formula & symmetry & system & theory & remark & highest optical phonon frequency at Γ [cm-1] & observed \\
\hline
trigonal Ti$_{3}$NbAl$_{2}$C$_{2}$ & P3m1 & - & DFT-PBEsol & without LO-TO splitting & 669 & - \\
monoclinic AlGaP$_{2}$O$_{8}$ & Cm & - & DFT (r2SCAN) & without LO-TO splitting & 1211 & - \\
rhombohedral CuCrSe$_{2}$ & R3m & P = 10 GPa & hybrid DFT (HSE06) & without LO-TO splitting & 338 & - \\
orthorhombic BaCuSnSb & Cmcm & - & DFT (r2SCAN) & without LO-TO splitting & 160 & - \\
YPdP & P63/mmc & +1% biaxial strain in the (0001) plane & PET-OMat-S (machine-learned potential) & without LO-TO splitting & 288 & - \\
monoclinic VPtGe & P2$_{1}$/m & ε$_{biax}$ = +4.5% in the (100) plane & DFT-PBEsol & without LO-TO splitting & 283 & - \\
rhombohedral NaMgBi & R$\bar{3}$m & - & DFT-PBEsol & without LO-TO splitting & 231 & - \\
Mg₃CdSSeTe₂ & Cm & - & DFT-PBEsol & without LO-TO splitting & 308 & - \\
cubic VW & Fd$\bar{3}$m & - & PET-OMAD-S (machine-learned potential) & without LO-TO splitting & 288 & - \\
cubic Cu$_{3}$Si & Pm$\bar{3}$m & cell parameters taken from Cu$_{3}$Ge & hybrid DFT (HSE06) & without LO-TO splitting & 227 & - \\
In2AlGaN3Sb & Cm & - & hybrid DFT (HSE06) & without LO-TO splitting & 809 & - \\
rhombohedral Pb$_{3}$MgSe$_{2}$Te$_{2}$ & R3m & - & hybrid DFT (HSE06) & without LO-TO splitting & 214 & - \\
Ca3Cd2Cu2As4 & P-3m1 & -1.5% biaxial strain in the (11-20) plane & DFT (r2SCAN) & without LO-TO splitting & 249 & - \\
tetragonal Ti$_{3}$WIn$_{2}$ & P4/mmm & - & PET-MAD-S 1.6 (machine-learned potential) & without LO-TO splitting & 280 & - \\
rhombohedral CuAlSn$_{2}$O$_{6}$ & R3 & - & DFT-PBEsol & without LO-TO splitting & 639 & - \\
MnP-type NiSi & Pnma & [100] axis strained by +2%, remaining dimensions unchanged & SevenNet-l3i5 (machine-learned potential) & without LO-TO splitting & 343 & NiSi (Pnma): highest zone-centre phonon = 398 cm⁻¹ (film, Raman scattering at room temperature) \\
orthorhombic BaAsF & Cmcm & ε$_{biax}$ = -2% in the (001) plane & PET-MAD-S 1.6 (machine-learned potential) & without LO-TO splitting & 259 & - \\
hexagonal W$_{4}$TiN$_{5}$ & P$\bar{6}$m2 & - & MACE-MPA-0 (machine-learned potential) & without LO-TO splitting & 559 & - \\
D022 TiAl3 & I4/mmm & - & DFT (r2SCAN) & without LO-TO splitting & 362 & - \\
rhombohedral La$_{2}$CaSnO$_{6}$ & R$\bar{3}$ & - & DFT-PBEsol & without LO-TO splitting & 627 & - \\
trigonal NbTi$_{5}$C$_{6}$ & P$\bar{3}$m1 & [0001] axis strained by +3%, remaining dimensions unchanged & PET-MAD-S 1.6 (machine-learned potential) & without LO-TO splitting & 684 & - \\
orthorhombic Sn$_{2}$Si$_{2}$CGe$_{3}$ & Amm2 & P = 4 GPa & DFT-PBEsol & without LO-TO splitting & 531 & - \\
tetragonal Sc$_{2}$GaAlN$_{4}$ & P4/mmm & P = 3 GPa & DFT-PBEsol & without LO-TO splitting & 734 & - \\
rhombohedral Be$_{2}$Cd$_{2}$ZnTe$_{5}$ & R3m & - & DFT-PBEsol & without LO-TO splitting & 475 & - \\
Ir2CoNi & C2/m & +1.5% uniaxial strain along [100] & DFT-PBEsol & without LO-TO splitting & 255 & - \\
Li2MgZnH6 & R3 & at 6 GPa & N12 & without LO-TO splitting & 1564 & - \\
orthorhombic W$_{2}$Ni & Cmmm & cell parameters taken from W$_{2}$Mo & DFT (r2SCAN) & without LO-TO splitting & 186 & - \\
Ti2GaP & R-3m & - & PET-MAD-S 1.6 (machine-learned potential) & without LO-TO splitting & 426 & - \\
ScZrRuFe & F-43m & - & hybrid DFT (HSE06) & without LO-TO splitting & 276 & - \\
orthorhombic Rb$_{2}$K$_{3}$AuO$_{2}$Te & Pmm2 & - & SevenNet-0 (machine-learned potential) & without LO-TO splitting & 563 & - \\
tetragonal Co$_{4}$Rh & I4/m & +2% (001) biaxial strain, out-of-plane dimension fixed & DFT (r2SCAN) & without LO-TO splitting & 224 & - \\
rhombohedral Y$_{6}$WO$_{12}$ & R$\bar{3}$ & uniaxial strain ε = +2.4% along [0001] & hybrid DFT (HSE06) & without LO-TO splitting & 802 & - \\